Calculated properties

| formula | space group | case | theory | remark | result | experiment |
|---|---|---|---|---|---|---|
| In2CuMnS4 | I-42m | Re substitutional on Mn, on 1 of 4 sublattice sites | PBEsol | - | length of lattice vector a 5.548 Å; unit cell dimension c 11.45 Å; mean distance between the dopant and its 4 nearest neighbours 2.234 Å; relative variation of the volume per atom 0.877 % | - |
| Pb5SSe2Te2 | Cm | Au substitutional on Pb (next to 2 S, 1 Se and 3 Te), on 1 of 15 sublattice sites | r²SCAN | - | length of lattice vector a 14.85 Å; b-axis length 4.440 Å; unit cell dimension c 10.88 Å; mean distance between the dopant and its 6 nearest neighbours 3.096 Å; relative variation of the volume per atom -1.756 % | - |
| Al2SSe2 | I41md | - | r²SCAN | - | length of lattice vector a 6.983 Å; unit cell dimension c 11.22 Å | - |
| ZnIrF6 | R-3 | Nb substitutional on Ir, on 1 of 4 sublattice sites | r²SCAN | - | length of lattice vector a 5.013 Å; unit cell dimension c 13.87 Å; mean distance between the dopant and its 6 nearest neighbours 1.902 Å; relative variation of the volume per atom 1.177 % | - |
| Cu2CdGeSeTe3 | Cm | - | HSE06 | - | length of lattice vector a 8.601 Å; b-axis length 8.646 Å; unit cell dimension c 7.251 Å; ρ 5.861 g/cc; average nearest-neighbor distance 2.525 Å; average distance d_avg from Se to the 4 nearest atoms 2.502 Å | - |
| SrIr5Zn7 | C2 | - | r²SCAN | - | length of lattice vector a 10.39 Å; b-axis length 8.545 Å; unit cell dimension c 5.491 Å | - |
| hexagonal niobium diboride | - | Al substitutional on B, 6.25% Al doping | r²SCAN | - | length of lattice vector a 3.168 Å; unit cell dimension c 3.335 Å; mean distance between the dopant and its 3 nearest neighbours 1.996 Å; relative variation of the volume per atom 4.697 % | - |
| Na3Ca3AlSb4 | P63mc | - | r²SCAN | - | length of lattice vector a 10.03 Å; unit cell dimension c 7.612 Å | a = 10.012, c = 7.604 Å (200 K, diffraction) |
| Ti4SnBiN2 | P-6m2 | - | r²SCAN | - | length of lattice vector a 3.239 Å; unit cell dimension c 13.19 Å | - |
| Cu3Ag3Sn2 | Pmm2 | - | r²SCAN | - | length of lattice vector a 4.509 Å; b-axis length 5.876 Å; unit cell dimension c 5.003 Å; ρ 9.418 g/cc; average nearest-neighbor distance 2.757 Å; average distance d_avg from Cu to the 12 nearest atoms 2.850 Å | - |
| PtS (platinum(II) sulfide) | P42/m | Ag substitutional on Pt (site 2 of 3), on 1 of 16 sublattice sites | r²SCAN | - | length of lattice vector a 6.504 Å; unit cell dimension c 6.600 Å; mean distance between the dopant and its 4 nearest neighbours 2.487 Å; relative variation of the volume per atom 1.420 % | - |
| Sc4As3Te | P63/mmc | Ni substitutional on As (site 1 of 2), on 1 of 18 sublattice sites | r²SCAN | - | length of lattice vector a 3.931 Å; unit cell dimension c 25.78 Å; mean distance between the dopant and its 6 nearest neighbours 2.718 Å; relative variation of the volume per atom -0.439 % | - |
| Sc3O | P6322 | - | r²SCAN | - | length of lattice vector a 5.638 Å; unit cell dimension c 5.200 Å; ρ 3.500 g/cc; average nearest-neighbor distance 2.245 Å; closest atom–atom distance 2.245 Å | - |
| HfZr2V2N5 | R-3m | - | r²SCAN | not the ground state; doubtful | length of lattice vector a 3.145 Å; unit cell dimension c 37.27 Å | - |
| Mg5Y6Bi | Immm | - | r²SCAN | - | length of lattice vector a 5.398 Å; b-axis length 7.532 Å; unit cell dimension c 16.21 Å | - |
| HfZn3Ga3 | R-3m | Pb substituting for Ga, 1 in 12 | r²SCAN | - | length of lattice vector a 5.560 Å; unit cell dimension c 14.21 Å; mean distance between the dopant and its 10 nearest neighbours 2.923 Å; relative variation of the volume per atom 2.165 % | - |